Computed values

Zr4GeO10 [R-3m]
functional: PBEsol
volume: 10 Å^3/atom

Cd2InAl3O8 [Cm]
functional: PBEsol
volume: 11 Å^3/atom

Mo3P [I-42m]
functional: PBEsol
volume: 14 Å^3/atom
measured: volume 14.46 Å³/atom (173 K, diffraction)

SbSe2 [C2/c]
functional: PET-OMAD-S (machine-learned potential)
volume: 27 Å^3/atom